AM05 gives monoclinic TaTiGeSi3(100) (space group C2) (6.3 Å thick) an electron work function of 4.2 eV.

HSE06@PBE predicts that the (100) surface of ZnSnO3 (space group C2/m) (12.6 Å film) has a computed minimum vertical band gap of 2.308 eV. As measured, bulk ZnSnO3 (R-3) has a band gap of 3.7 eV (powder, optical absorption).

DFT (r2SCAN) gives TiCo4Al (space group F-43m) a density of states N(E) averaged over approximately EF ± 0.4 eV of 1.222 states/eV per atom.

DFT (PBEsol) gives tetragonal TaGaCa2O6 (space group I4/m) an average electronic part of the relative permittivity of 4.566, a long-wavelength refractive index n∞ averaged over polarisation directions of 2.137 and a birefringence Δn (ne − no) of 0.033.